{"formula": "Ca1 In2 O4", "sg": "#63", "xc": "DFT-r2SCAN", "theoretical largest Eg near the Fermi energy [eV]": 2.359, "theoretical energy gap between occupied and unoccupied states [eV]": 2.359, "lab value": "Ca1 In2 O4 (orthorhombic, Pnma): band gap = 3.88 eV (powder, diffuse reflectance)"}